compound  space group  case  functional  remark  result  experiment
ordered Mg0.25Zn0.75O  Cc, No. 9  neutral native Zn interstitial, 32-atom host supercell  DFT-HSE06  -  theoretical widest gap near the Fermi level 1.689 eV; theoretical gap between filled and empty levels 1.689 eV  Mg0.25Zn0.75O (alloy, wurtzite, P63mc): band gap 3.8 eV (film, 300 K, optical absorption)
Sb2STe2  -  isolated sheet  DFT-HSE06  -  theoretical widest gap near the Fermi level 1.375 eV; theoretical gap between filled and empty levels 1.375 eV  -
Rb3Li2I5  Immm  Cl substituting for I (4-fold site), 1 in 25  DFT-r2SCAN  -  theoretical widest gap near the Fermi level 4.204 eV; theoretical gap between filled and empty levels 4.204 eV  -
ordered Mg0.125Zn0.875O  C2/m, No. 12  Al substituting for Zn (site 1 of 4), sublattice concentration 1/21  DFT-HSE06  -  theoretical widest gap near the Fermi level 2.716 eV; theoretical gap between filled and empty levels 0.000 eV  -
ordered GaP0.625As0.375  P3m1, No. 156  neutral P-on-Ga antisite (site 3 of 8), 48-atom host supercell  DFT-HSE06  doubtful  theoretical widest gap near the Fermi level 0.559 eV  -
In4Ga4P7As  P1, No. 1  neutral Ga-site vacancy (site 1 of 4), 32-atom host supercell  DFT-PBEsol  -  theoretical widest gap near the Fermi level 0.551 eV; theoretical gap between filled and empty levels 0.000 eV  -
ordered In0.25Ga0.75S  R3m, No. 160  neutral In-site vacancy, 32-atom host supercell  HSE06+D3(BJ)  doubtful  theoretical widest gap near the Fermi level 0.286 eV; net spin moment of the cell 1 μB  -
β-mercuric sulfide  -  -  r2SCAN0  doubtful: differences from other cells or methods may come from unequal k-meshes, smearings or other settings  theoretical widest gap near the Fermi level 1.331 eV; theoretical gap between filled and empty levels 1.331 eV  HgS (F-43m): optical gap 0.54 eV (film, absorption edge from transmission and reflection)
scheelite-type barium molybdate  -  Na substituting for Ba, sublattice concentration 1/4  DFT-HSE06  -  theoretical widest gap near the Fermi level 4.833 eV; theoretical gap between filled and empty levels 0.261 eV; net spin moment of the cell 1 μB; largest spin moment on one atom 0.254 μB  undoped BaMoO4 (scheelite, I41/a): optical gap 4.5 eV (powder, ball-milled 5 h at 500 rpm, crystallite size 24 nm, UV-Vis absorption)
CrAuF6  R-3  -  SCAN0  doubtful  theoretical widest gap near the Fermi level 3.549 eV  -
barium cadmium hydride (Ba2CdH6)  I4/mmm, No. 139  neutral Ba-on-Cd antisite, 36-atom host supercell  DFT-HSE06  -  theoretical widest gap near the Fermi level 2.123 eV; theoretical gap between filled and empty levels 2.123 eV  -
Gd2CuS2Te2O14  P-1  neutral O vacancy (site 3 of 7), 42-atom cell  DD-RSH-CAM  doubtful  theoretical widest gap near the Fermi level 6.030 eV  -